DFT results

According to r²SCAN+rVV10, substitutional As on the Se site (site 1 of 3) in Ga8 S5 Se3 (P1, No. 1) (1 out of 6) (remark: doubtful) has a ΔE_sub of 1.91 eV. At the DFT (r2SCAN) level, the Pt1 Sr2 Zn1(1 0 0) surface (P2_1/m, No. 11) (5.8 Å thin film) shows a work function Φ of 2.99 eV. According to HSE06+D3(BJ), a neutral Se vacancy (site 1 of 5) in Ti2Pt2Se5Te3 (P3m1) (36-atom cell) has a total spin moment m_s of the cell of 2.327 μ_B and a highest spin moment of any atom of 0.743 μ_B. According to AM05, Zr substituting for Mo (site 1 of 2) in β-MgMoO4 (C2/m) (1 in 4) has a total spin moment m_s of the cell of 2 μ_B and a highest spin moment of any atom of 0.602 μ_B. At the HISS level, a sheet of CoC4N2H4Cl2 (Cmmm, No. 65) (number of layers: 1) shows a theoretical energy gap of 3.19 eV. At the r²SCAN+rVV10 level, Mg5 Ta2 Zr2 (Immm, No. 71) (remark: doubtful: it includes the strain energy of another functional's geometry) shows an enthalpy of formation of 0.13 eV per atom. According to HISS, the Na1 Se1(11-20) surface (P6_3/mmc, No. 194) (11.6 Å thin film) has a conduction band minimum below the vacuum level of 3.19 eV. According to r²SCAN+D3(BJ), the Ga1 O4 Ta1(0 1 0) surface (Pbcn, No. 60) (17.4 Å thin film) has a conduction band minimum below the vacuum level of 3.75 eV. At the DFT (PBEsol) level, the Co1 Fe1 Ni4(1 1 0) surface (Pmm2, No. 25) (4.0 Å thin film) shows a net magnetization of 1.23 μ_B/atom. According to DFT (PBEsol), a neutral Zr vacancy in Zr2AuC (P63/mmc) (32-atom cell, from the pure elements) has a defect formation enthalpy ΔH_f of 4.56 eV. At the DFT (LDA) level, a neutral missing P atom (next to 1 Ga and 3 In) in Ga1 In5 P6 (C222, No. 21) (supercell size: 24 atoms) (remark: doubtful) shows a total spin moment m_s of the cell of 0.364 μ_B and a highest spin moment of any atom of 0.080 μ_B. According to DFT (r2SCAN), As1 Ba1 Bi1 Ca1 Cd1 (Cmc2_1, No. 36) has a theoretical lowest direct bandgap of 0.630 eV. Measurements on Mg1 O2 (Pa-3) find an optical gap of 4.41 eV (nanostructure, UV-Vis absorption). According to LAK, substitutional B on the O site in Mg1 O2 (Pa-3, No. 205) (x_B = 6.25%) has a theoretical widest DOS gap near the Fermi level E_F of 2.622 eV and a theoretical electronic gap between occupied and empty levels of 0.000 eV. At the SCAN level, B2 Lu1 O6 Sc1 (R-3, No. 148) (remark: doubtful: it includes the strain energy of another functional's geometry) shows a mixing enthalpy with respect to R-3c LuBO3 and R-3c ScBO3 of -2.036 meV/atom. At the r²SCAN+D3(BJ) level, Ga2 Mg2 S5 (C2/m, No. 12) shows a length of lattice vector a of 6.370 Å, a cell length b of 3.684 Å, a c lattice constant of 15.16 Å, a theoretical density of 3.253 g/cm^3, an average nearest-neighbor distance of 2.335 Å and a Ga–neighbour distance averaged over the 4 closest atoms of 2.303 Å. According to DFT (r2SCAN), substitutional Cu on the Ni site in Ir1 Ni1 O6 Ra2 (Fm-3m, No. 225) (1 out of 4) (remark: doubtful: the cell's symmetry or starting geometry may have kept it from a lower structure) has a ΔE_sub of 1.25 eV. At the PBEsol+DMFT level, Co6 Ni1 Pt2 (C2/m, No. 12) shows a maximum dynamically screened moment of a d shell in the paramagnetic state of 0.937 μ_B, a max. d-shell μ_inst of 1.674 μ_B and a quasiparticle mass enhancement of 2.344. At the PET-OMAD-S (machine-learned potential) level, ZnHfN2 (R-3m) shows an elastic stiffness constant C11 of 289.4 GPa, an elastic stiffness constant C12 of 92.20 GPa, an elastic stiffness constant C13 of 93.96 GPa, an elastic stiffness constant C33 of 500.1 GPa and an elastic stiffness constant C44 of -6.65 GPa. At the DFT (PBEsol) level, substitutional Hf on the Ti site in Al4 Sc1 Ti2 (I4/mmm, No. 139) (1 out of 8) shows a ΔE_sub of 0.30 eV. At the DFT (r2SCAN) level, a neutral P vacancy (next to 2 Ga and 2 In) in InGa3P2As2 (Pmm2) (32-atom cell) shows an average outward movement of the atoms coordinating the defect site of -0.151 Å and a maximum atomic displacement in the host lattice of 0.467 Å. According to PET-OMat-S+D3(BJ) (machine-learned potential), a neutral Se antisite on the Ag site in Ag1 Au2 Cs1 Se2 (C2/m, No. 12) (36-atom simulation cell, with respect to the elemental phases) (remark: doubtful: it relaxed to a cell whose proportions differ from the given one's by over 8%) has a defect formation enthalpy ΔH_f of 0.70 eV. At the hybrid DFT (HSE06) level, Mg1 Na2 Se4 Zr1 (P2/m, No. 10) shows a theoretical widest DOS gap near the Fermi level E_F of 1.508 eV and a theoretical electronic gap between occupied and empty levels of 1.508 eV. At the DFT (PBEsol) level, Hf1 S6 Ti1 W1 (P312, No. 149) shows a DOS within ~0.4 eV of E_F of 0.530 states/eV per atom, a spin polarization near the Fermi level of 1.66 %, a highest spin moment of any atom of 0.550 μ_B and a mixing enthalpy with respect to P-31m WTi2S6 and P-31m WHf2S6 of 1.399 meV/atom. According to hybrid DFT (HSE06), the Cs2 Mn1 Sn1 Te4(0 0 1) surface (Fddd, No. 70) (12.7 Å thin film) has a conduction band minimum below the vacuum level of 3.11 eV.